DFT results

ordered V3Ge0.5Si0.5 (Pm-3, cubic); DFT (PBE); cell parameter a 4.732 Å
Mg2ZnO3 (C2/m, monoclinic), Cd_Mg center (site 1 of 2), 1 of 12 replaced; DFT (PBEsol); cell parameter a 10.01 Å; unit-cell edge length b 3.018 Å; length of lattice vector c 8.542 Å; doped-site bond distance d_avg, averaged over the 6 nearest neighbours 2.245 Å; volumetric strain based on volume per atom 2.530 %
GdRu2Si2 (I4/mmm, tetragonal), Au_Ru center, 25% Au doping; DFT (PBE); cell parameter a 4.145 Å; length of lattice vector c 10.01 Å; doped-site bond distance d_avg, averaged over the 4 nearest neighbours 2.524 Å; volumetric strain based on volume per atom 1.486 %
SnPbSeTe (R3m, rhombohedral); rVV10; cell parameter a 4.484 Å; length of lattice vector c 22.49 Å
rock-salt TiN (Fm-3m, cubic), Se_N center, 1 of 16 replaced; DFT (PBEsol); cell parameter a 4.276 Å; doped-site bond distance d_avg, averaged over the 6 nearest neighbours 2.361 Å; volumetric strain based on volume per atom 5.203 %
TaNbO5 (Pm), under +1% of biaxial strain in the (001) plane (on the ordered crystal's own axes); DFT (PBEsol); cell parameter a 3.879 Å; unit-cell edge length b 3.894 Å; length of lattice vector c 6.751 Å
LiNbWO6 (R3, rhombohedral), Na_Li center, 1 of 4 replaced; DFT (PBE); cell parameter a 5.330 Å; length of lattice vector c 13.70 Å; doped-site bond distance d_avg, averaged over the 6 nearest neighbours 2.388 Å; volumetric strain based on volume per atom 2.712 %
6H-CdI2 (P3m1, trigonal); PBE+D3(BJ); cell parameter a 4.247 Å; length of lattice vector c 20.45 Å
ordered PdGe0.5Si0.5 (Pmn2_1, orthorhombic), Ga_Ge center, 12.5% Ga doping; DFT (PBE); cell parameter a 3.440 Å; unit-cell edge length b 5.827 Å; length of lattice vector c 6.295 Å; doped-site bond distance d_avg, averaged over the 8 nearest neighbours 2.686 Å; volumetric strain based on volume per atom -0.245 %
InCu3O2 (R-3m, rhombohedral), Pb_In center, 1 of 4 replaced; DFT (PBE); cell parameter a 5.921 Å; length of lattice vector c 9.854 Å; doped-site bond distance d_avg, averaged over the 2 nearest neighbours 2.530 Å; volumetric strain based on volume per atom -0.085 %
In2Ga3Al3N8 (Pm, monoclinic); DFT (PBEsol); cell parameter a 7.700 Å; unit-cell edge length b 3.231 Å; length of lattice vector c 7.725 Å; density 5.469 g/cm³; mean nearest-neighbour distance 1.937 Å; conventional unit-cell parameter β 93.32 °
Bi2O2Te (I4/mmm, tetragonal); DFT (LDA); cell parameter a 3.942 Å; length of lattice vector c 12.52 Å [experiment: a = 3.98, c = 12.7 Å (tetragonal layered)]
ZnSnAs2 (P-4m2, tetragonal), In_Zn center, 1 of 8 replaced; DFT (PBE); cell parameter a 4.255 Å; length of lattice vector c 5.937 Å; doped-site bond distance d_avg, averaged over the 4 nearest neighbours 2.668 Å; volumetric strain based on volume per atom 2.402 %
InGa2AlSb4 (Pmm2, orthorhombic), biaxially strained by -1.6% in the (001) plane (tetragonal {001}); DFT (PBEsol); cell parameter a 4.333 Å; unit-cell edge length b 4.337 Å; length of lattice vector c 12.62 Å
MoAsBr, Se substituting for Br in a sheet, 1 in 12; DFT (PBEsol); cell parameter a 3.255 Å; thickness between the outermost atoms 3.528 Å; doped-site bond distance d_avg, averaged over the 3 nearest neighbours 2.488 Å; areal strain based on area per atom 0.844 %
MgSnBi2 (R3m, rhombohedral); DFT (PBE); cell parameter a 4.844 Å; length of lattice vector c 22.68 Å
Ge3As4 (P-43m, cubic); DFT (PBE); cell parameter a 5.524 Å
diamond cubic Si (Fd-3m, cubic), Al_Si center, 1 of 32 replaced; DFT (PBEsol); cell parameter a 5.454 Å; doped-site bond distance d_avg, averaged over the 4 nearest neighbours 2.427 Å; volumetric strain based on volume per atom 0.774 %
matlockite-type BaFCl (P4/nmm, tetragonal), I_Cl center, 1 of 8 replaced; DFT (r2SCAN); cell parameter a 4.446 Å; length of lattice vector c 7.327 Å; doped-site bond distance d_avg, averaged over the 9 nearest neighbours 3.433 Å; volumetric strain based on volume per atom 3.502 %
ordered Zr0.5Ti0.5N (R-3m, rhombohedral); DFT (PBEsol); cell parameter a 3.109 Å; length of lattice vector c 15.15 Å
W3MoS8 (P-6m2), V substituting for Mo, 1 in 4; r²SCAN+D3(BJ); cell parameter a 3.172 Å; length of lattice vector c 24.56 Å; doped-site bond distance d_avg, averaged over the 6 nearest neighbours 2.344 Å; volumetric strain based on volume per atom -0.671 %
LiFeAs (P4/nmm, tetragonal); DFT (PBEsol) (remark: doubtful); cell parameter a 3.735 Å; length of lattice vector c 6.056 Å [experiment: a = 3.775, c = 6.353 Å (tetragonal, powder, diffraction)]
TiSn3S4Te4 (C2/m); DFT (r2SCAN); cell parameter a 12.83 Å; unit-cell edge length b 8.564 Å; length of lattice vector c 7.312 Å; density 5.169 g/cm³; mean nearest-neighbour distance 2.646 Å; conventional unit-cell parameter β 123.5 °
η-MgZn2 (P63/mmc), In substituting for Mg, 1 in 12; DFT (PBEsol); cell parameter a 5.149 Å; length of lattice vector c 8.363 Å; doped-site bond distance d_avg, averaged over the 16 nearest neighbours 3.073 Å; volumetric strain based on volume per atom 0.808 %
TaMoS2Te2 (P-6m2); rev-vdW-DF2; cell parameter a 3.325 Å; length of lattice vector c 13.58 Å
Zr2TaCo2Si3 (Cmc21); DFT (PBEsol); cell parameter a 3.733 Å; unit-cell edge length b 9.871 Å; length of lattice vector c 12.64 Å
Al3SbAs2 (Imm2, orthorhombic); DFT (PBEsol); cell parameter a 4.129 Å; unit-cell edge length b 12.39 Å; length of lattice vector c 5.840 Å
ordered Si0.5Sn0.5 (P6_3mc, hexagonal); DFT (r2SCAN); cell parameter a 4.239 Å; length of lattice vector c 6.993 Å; density 4.480 g/cm³; mean nearest-neighbour distance 2.601 Å; closest contact distance among atoms other than hydrogen 2.601 Å
YAuSn (P6_3mc, hexagonal), Cd_Au center, 8.33% Cd doping; DFT (r2SCAN); cell parameter a 4.691 Å; length of lattice vector c 7.453 Å; doped-site bond distance d_avg, averaged over the 7 nearest neighbours 2.992 Å; volumetric strain based on volume per atom 0.517 %
alpha-PtO2 (P-3m1); r²SCAN+D3(BJ); cell parameter a 3.131 Å; length of lattice vector c 4.063 Å; density 10.93 g/cm³; mean nearest-neighbour distance 2.034 Å; average interlayer spacing 4.063 Å [experiment: a = 3.1, c = 4.14 Å, density = 10.2 g/cm³]
TiPtSi (F-43m, cubic); DFT (PBE); cell parameter a 5.897 Å; density 8.781 g/cm³; mean nearest-neighbour distance 2.553 Å; average distance from Pt to its 8 nearest neighbors 2.553 Å
ordered Ga0.8Al0.2As (R3m, rhombohedral), In_Ga center (site 1 of 4), 1 of 12 replaced; DFT (PBE); cell parameter a 4.093 Å; length of lattice vector c 50.11 Å; doped-site bond distance d_avg, averaged over the 4 nearest neighbours 2.630 Å; volumetric strain based on volume per atom 1.371 %